First-principles data

When Rb2SiH6 (Fm-3m) (-1% biaxial strain in the (111) plane) is calculated with r²SCAN0, the volume per atom is 14.5 Å³ per atom.
When Al5As2Sb3 (R-3m) is calculated with PBEsol, the volume per atom is 21.0 Å³ per atom.
We ran r2SCAN on orthorhombic Cu2ZnSiSe4 (copper zinc silicon selenide) (Pmn21) (at 1 GPa) and found that its volume per atom is 20.9 Å³ per atom.
When rhombohedral RuCo2Ni2Si10 (R3m) is calculated with PBEsol, the volume per atom is 13.1 Å³ per atom.
When rock-salt magnesium sulphide is calculated with WC, the volume per atom is 17.5 Å³ per atom. In the lab, it shows a volume of 17.61 Å³/atom (diffraction).
We ran MS-PBEl on tetragonal Ca7Sb3O2 (I4/mmm) and found that its volume per atom is 25.3 Å³ per atom.
We ran rev-vdW-DF2 on monoclinic WPtS3Se (Pm) and found that its volume per atom is 19.6 Å³ per atom.
We ran AM05 on trigonal Cs2NaMnH6 (P-3m1) ((0001) plane strained biaxially by -3%) and found that its volume per atom is 18.5 Å³ per atom.
We ran r2SCAN on hexagonal Sc3CoGa3Ge2 (P-62m) and found that its volume per atom is 16.7 Å³ per atom.
When monoclinic Au8Pb2Sb (C2/m) is calculated with PBEsol, the volume per atom is 20.5 Å³ per atom.
We ran PBEsol on tetragonal FeAu12In3 (P4/mmm) and found that its volume per atom is 17.4 Å³ per atom.
When ZnCdS4 (P21/c) is calculated with SevenNet-l3i5 (machine-learned potential), the volume per atom is 19.9 Å³ per atom.
We ran r2SCAN on Si3C2Sn (P3m1) and found that its volume per atom is 15.3 Å³ per atom.
When Cd2HgS2Te (Cm) is calculated with LDA, the volume per atom is 26.4 Å³ per atom.
When orthorhombic WRu2Pt (Amm2) ((001) plane strained biaxially by -1%) is calculated with r2SCAN, the volume per atom is 14.4 Å³ per atom.
We ran r²SCAN+D3(BJ) on monoclinic SnPt2SSe5 (Cm) and found that its volume per atom is 22.7 Å³ per atom.